DFT results

SevenNet-l3i5 (machine-learned potential) predicts that Cu9 Li2 Ni1 (space group No. 164) has an atomic volume of 11.7 Å3/atom.
r2SCAN+D4 predicts that AgCu8 (space group R-3) has an atomic volume of 12.0 Å3/atom.
GGA-PBEsol predicts that Mg4 Sr1 (space group No. 87) has an atomic volume of 27.4 Å3/atom. Experimentally, Mg4 Sr1 (P63/mmc) has a volume of 30.15 Å³/atom (diffraction).
GGA-PBEsol gives Ag1 Ba4 Li3 Pd4 Zn4 (space group No. 160) an atomic volume of 23.6 Å3/atom.
GGA-PBEsol predicts that Al2 Ge1 Mn2 Si1 (space group No. 74) has an atomic volume of 14.0 Å3/atom.
HSE predicts that lutetium niobate (space group No. 141) has an atomic volume of 14.1 Å3/atom.
GGA-PBEsol predicts that Hf1 V5 (space group No. 10) has an atomic volume of 14.3 Å3/atom.
GGA-PBEsol predicts that Au2 Ba3 Ge4 (space group No. 12) has an atomic volume of 27.3 Å3/atom.
PET-OMAD-S (machine-learned potential) predicts that YScTa2Ir4SbP3 (space group Pm) has an atomic volume of 18.4 Å3/atom.
GGA-PBEsol gives RhNi3Pd2 (space group P4/mmm) an atomic volume of 12.5 Å3/atom.
r²SCAN gives Sc6RuCo (space group I4/mmm) (remark: doubtful) an atomic volume of 20.7 Å3/atom.
PET-OMat-S (machine-learned potential) predicts that Ni1 V2 W1 (space group No. 123) has an atomic volume of 13.5 Å3/atom.